Computed values

crystal	symmetry	system	functional	result	lab value
rhombohedral BaCu<sub>2</sub>Si	R3m, No. 160	-	HISS	calculated band-gap energy 0.00 eV	-
monoclinic C<sub>4</sub>H<sub>10</sub>Cl<sub>2</sub>N<sub>10</sub>Zn	C2/c, No. 15	ε<sub>biax</sub> = +2.4% in the (001) plane	PET-MAD-S 1.6+D3(BJ) (machine-learned potential)	volume per atom 11.1 Å³/atom	unstrained C4H10Cl2N10Zn (C2/c): volume = 11.06 Å³/atom (120 K, diffraction)
triclinic C<sub>5</sub>H<sub>8</sub>BrIN<sub>2</sub>OSe	P-1, No. 2	-	r²SCAN+D3(BJ)	volume per atom 13.3 Å³/atom	-
tetragonal AgIr<sub>8</sub>	I4/mmm, No. 139	-	SevenNet-l3i5 (machine-learned potential)	single-crystal elastic constant C44 127.1 GPa; ν (Hill average) 0.357; polycrystalline longitudinal sound velocity 4.512 km s⁻¹; polycrystalline transverse sound velocity 2.125 km s⁻¹; θ<sub>D</sub> from elastic constants 290.4 K	-
trigonal Mg<sub>4</sub>O<sub>8</sub>SiSn	P3m1, No. 156	-	DFT-PBEsol	calculated minimum vertical band gap 2.975 eV	-
triclinic C<sub>14</sub>H<sub>12</sub>O<sub>8</sub>S<sub>4</sub>	P-1, No. 2	external pressure of 1.5 GPa	DD-r²SCANH	calculated minimum vertical band gap 2.405 eV	-
rhombohedral CsH<sub>5</sub>Rb<sub>4</sub>	R-3m, No. 166	-	DFT-PBEsol	volume per atom 26.9 Å³/atom	-
trigonal AsGa<sub>6</sub>P<sub>2</sub>Sb<sub>3</sub>	P3m1, No. 156	-	DFT-r2SCAN	volume per atom 24.9 Å³/atom	-